DFT results

At the revTPSS level, B2NAs (P-4m2) (-1% biaxial strain in the (100) plane) shows an average volume per atom of 9.4 Å3/atom.
At the r²SCAN level, Sc$_2$PC$_2$ (#139) shows an average volume per atom of 12.7 Å3/atom.
At the GGA-PBEsol level, B1 carborundum shows an average volume per atom of 8.2 Å3/atom. As measured, SiC (27-layer polytype, R3m) has a volume of 10.34 Å³/atom (diffraction).
At the PET-MAD-S 1.6 (machine-learned potential) level, zinc-blende ZnS (F-43m) shows an average volume per atom of 19.6 Å3/atom. As measured, ZnS (F-43m) has a volume of 19.84 Å³/atom (diffraction).
According to optB88-vdW, WMoC (I41md) has an average volume per atom of 12.4 Å3/atom.
At the PET-OMAD-S (machine-learned potential) level, antifluorite dilithium telluride shows an average volume per atom of 22.3 Å3/atom. Measurements on it find a volume of 22.93 Å³/atom (diffraction).
According to GGA-PBE, NaZnGe (P4/nmm) has an average volume per atom of 20.9 Å3/atom.
According to GGA-PBE, CSi5 (I-4m2) has an average volume per atom of 16.8 Å3/atom.
At the GGA-PBEsol level, NaLi$_2$Co$_3$O$_6$ (#12) shows an average volume per atom of 8.4 Å3/atom.
At the PET-MAD-S 1.6+D3(BJ) (machine-learned potential) level, rubidium azide (RbN$_3$) (#123) shows an average volume per atom of 19.1 Å3/atom.
According to GGA-PBEsol, face-centered cubic gold ((110) in-plane biaxial strain of +1.5%) has an average volume per atom of 17.2 Å3/atom. In experiments on unstrained Au (Fm-3m), the volume is 16.96 Å³/atom (diffraction).
According to r²SCAN, Ga$_2$AlN$_3$ (#156) ((0001) in-plane biaxial strain of +3%) has an average volume per atom of 11.6 Å3/atom.
According to LDA, WC-type hafnium monosulfide (#187) has an average volume per atom of 16.3 Å3/atom.
At the PW91 level, dilithium cyanamide (Li$_2$CN$_2$) (#139) shows an average volume per atom of 11.9 Å3/atom. Measurements on Li2CN2 (I4/mmm) find a volume of 11.78 Å³/atom (diffraction).
At the GGA-PBEsol level, NbTa$_2$C$_3$ (#164) shows an average volume per atom of 11.0 Å3/atom.
At the PET-OMAD-S (machine-learned potential) level, niobium monophosphide (NbP) (#109) (at 6 GPa) shows an average volume per atom of 15.1 Å3/atom.
At the PBEsol+D3(BJ) level, wurtzite indium mononitride (at 20 GPa) shows an average volume per atom of 13.8 Å3/atom. Measurements on InN (P63mc) at ambient pressure find a volume of 15.39 Å³/atom (diffraction).
At the PET-MAD-S 1.6 (machine-learned potential) level, YNiSb (F-43m) (at 1 GPa) shows an average volume per atom of 20.9 Å3/atom. Experimentally, YNiSb (F-43m) at ambient pressure has a volume of 20.96 Å³/atom (diffraction).
At the GGA-PBEsol level, ZrWC$_2$ (#187) shows an average volume per atom of 11.2 Å3/atom.
According to MACE-MPA-0 (machine-learned potential), zinc-blende aluminum monophosphide (#216) ((001) in-plane biaxial strain of -2%) has an average volume per atom of 20.3 Å3/atom.
At the GGA-PBEsol level, AlBP$_2$ (#115) ((110) in-plane biaxial strain of -0.75%) shows an average volume per atom of 15.5 Å3/atom.
At the GGA-PBE level, CuAu-ordered Ga$_{0.5}$Al$_{0.5}$N shows an average volume per atom of 11.4 Å3/atom.
According to GGA-PBE, rock-salt SrS (Fm-3m) has an average volume per atom of 27.9 Å3/atom. Experiment gives it a volume of 27.26 Å³/atom (diffraction).
At the revPBE level, Ti$_2$TaWN$_2$ (#99) shows an average volume per atom of 12.6 Å3/atom.
At the PET-OMAD-S (machine-learned potential) level, antifluorite disodium selenide ([001] axis strained uniaxially by -1.5%) shows an average volume per atom of 25.8 Å3/atom. In the lab, unstrained Na2Se (Fm-3m) shows a volume of 26.31 Å³/atom (diffraction).
According to AM05, B2 ScCu (Pm-3m) has an average volume per atom of 16.3 Å3/atom. Measurements on ScCu (Pm-3m) find a volume of 17.26 Å³/atom (diffraction).
According to GFN1-xTB (tight binding), Pt (Fm-3m) (+4.5% uniaxial strain along [110]) has an average volume per atom of 17.2 Å3/atom. When unstrained Pt (Fm-3m) is measured, the volume is 15.09 Å³/atom (diffraction).
According to GGA-PBE, cadmium(II) telluride (CdTe) (#194) has an average volume per atom of 29.1 Å3/atom. In experiments on CdTe (F-43m), the volume is 34.01 Å³/atom (diffraction).
At the PBE+D3(BJ) level, rhombohedral elemental antimony (at 0.5 GPa) shows an average volume per atom of 30.1 Å3/atom. When Sb (R-3m) at ambient pressure is measured, the volume is 29.99 Å³/atom (78 K, diffraction).
According to PET-OMat-S (machine-learned potential), MgZn2Se3 (I-4m2) has an average volume per atom of 24.7 Å3/atom.
At the GGA-PBEsol level, AlB2-type HfB2 (P6/mmm) shows an average volume per atom of 9.7 Å3/atom. Experiment gives it a volume of 9.90 Å³/atom (diffraction).
According to MACE-MPA-0 (machine-learned potential), Hf$_2$CN (#166) has an average volume per atom of 12.0 Å3/atom.